DFT results

NaBrF2 (I-42d) by HSE06 hybrid DFT => calculated minimum vertical gap between the valence and conduction bands 4.16 eV
Ca2PH (R-3m) by DFT (PBE) => net magnetic moment μ 0.0 μ_B/atom
sodium perrhenate (I41/a) by r2SCAN meta-GGA => density 5.49 g/cm^3, energy above the convex hull of competing phases -191 meV/atom, E_coh 5.31 eV per atom; vs measured: density 5.39 g/cm³
ScHSe (P-6m2) by r2SCAN meta-GGA => volume 14 A^3/atom
europium iron arsenide (I4/mmm) by DFT (PBE) => volume 17 A^3/atom; vs measured: volume 18.50 Å³/atom (diffraction)
lithium orthotellurate (R-3) by DFT (PBE) => net magnetic moment μ 0.0 μ_B/atom
CuAlGeSe4 (I-4) by HSE06 hybrid DFT => calculated band gap 2.2 eV; vs measured: CuAlGeSe4 (tetragonal): band gap 2.25 eV
LaGdCuO4 (Cmcm) by r2SCAN meta-GGA => largest local moment 6.85 Bohr magnetons, μ_0M_s 0.00 T, min(E_non-FM) − EFM -50 meV per magnetic atom
LaCrGe3 (P63/mmc) by DFT (PBE) => density 7.05 g/cm^3, energy above the convex hull of competing phases -6 meV/atom, E_coh 4.36 eV per atom, density of states at the Fermi energy 0.44 per eV per atom
MgAuAl (F-43m) by r2SCAN meta-GGA => density 6.95 g/cm^3, energy above the convex hull of competing phases 65 meV/atom, E_coh 3.36 eV per atom, density of states at the Fermi energy 0.38 per eV per atom
TlBiOF2 (P4/nmm) by r2SCAN meta-GGA => density 8.94 g/cm^3, energy above the convex hull of competing phases 6 meV/atom, E_coh 3.71 eV per atom
CsRbNiAs2 (Cmcm) by HSE06 hybrid DFT => calculated minimum vertical gap between the valence and conduction bands 1.88 eV